According to r²SCAN+SOC, rhombohedral Pt₂AgB (R3m, No. 160) has a theoretical band-gap energy of 0.00 eV.

According to HISS, cubic ordered Mg₀.₅Zn₀.₅Lu (Fm-3m, No. 225) has a theoretical band-gap energy of 0.00 eV.

According to B1WC, tetragonal ordered In₀.₇₅Al₀.₂₅Bi (P-4m2, No. 115) (remark: doubtful: the run may have ended in a false, metastable or unconverged electronic or spin state) has a theoretical band-gap energy of 0.41 eV.

At the r²SCANh level, orthorhombic In₅PAs₂Sb₂ (Imm2, No. 44) shows a theoretical band-gap energy of 0.46 eV.

At the GW (G0W0@HSE06) level, cubic ordered In₀.₂₅Al₀.₇₅Sb (P-43m, No. 215) shows a theoretical band-gap energy of 1.61 eV.

According to AK13, orthorhombic ordered AlAs₀.₅Sb₀.₅ (Pmn2₁, No. 31) (at p = 1.5 GPa) has a theoretical band-gap energy of 1.76 eV.

According to HSE, trigonal SrCaAu₂Ga₂ (P-3m1, No. 164) has a theoretical band-gap energy of 0.00 eV.

According to vdW-DF3-opt2, cubic CaMg₃Te₄ (Pm-3m, No. 221) has a theoretical band-gap energy of 0.18 eV.

At the optB88-vdW level, HfTiSe4 (Pmn21) shows a theoretical band-gap energy of 0.18 eV.

At the GGA-PBEsol level, trigonal CaLu₂S₃ (P-3m1, No. 164) shows a theoretical band-gap energy of 0.00 eV.

At the GGA-PBEsol level, TaNb3 (Cmcm) (on the lattice of TaW3) shows a theoretical band-gap energy of 0.00 eV.

According to B3LYP, rhombohedral InAlSe₃ (R3c, No. 161) (at the lattice parameters of InAlS₃) has a theoretical band-gap energy of 2.60 eV.

According to B1WC, cubic Ba₂AuP (Fm-3m, No. 225) has a theoretical band-gap energy of 1.18 eV.

At the PBEsol+DMFT level, tetragonal MnGaGe (P4/nmm, No. 129) (-0.8% [100] uniaxial strain) shows a theoretical band-gap energy of 0.00 eV.

According to HSE, cubic double perovskite Sr₂AlNbO₆ has a theoretical band-gap energy of 4.51 eV.

According to AM05, orthorhombic ScBa₂TaO₆ (Amm2, No. 38) has a theoretical band-gap energy of 1.29 eV. Measurements on ScBa2TaO6 (Fm-3m) find a band gap of 4.66 eV (powder, diffuse reflectance).

According to evGW0@r²SCAN, monoclinic BiSbTe₅ (Cm, No. 8) (-1% [010] uniaxial strain) has a theoretical band-gap energy of 0.84 eV.

According to r²SCAN, tetragonal Zn₂SnGeN₄ (I-4, No. 82) (+1% [001] uniaxial strain, lateral dimensions fixed) has a theoretical band-gap energy of 1.11 eV.

At the optB88-vdW level, monoclinic KCuH₂ (C2/m, No. 12) shows a theoretical band-gap energy of 1.33 eV.

At the vdW-DF-cx level, trigonal TaRuVN₃ (P3, No. 143) shows a theoretical band-gap energy of 0.00 eV.

According to r²SCAN, trigonal BeZn₂Se₃ (P3m1, No. 156) (at p = 1 GPa) has a theoretical band-gap energy of 2.54 eV.

At the r²SCAN level, tetragonal InBN₂ (P-4m2, No. 115) (at p = 1.5 GPa) shows a theoretical band-gap energy of 1.15 eV.

According to PBEsol+U+SOC, Ca2Mn3As2O2 (I-4m2) has a theoretical band-gap energy of 0.00 eV.

According to MGGAC, orthorhombic CuCOBr (Pmn2₁, No. 31) has a theoretical band-gap energy of 2.85 eV.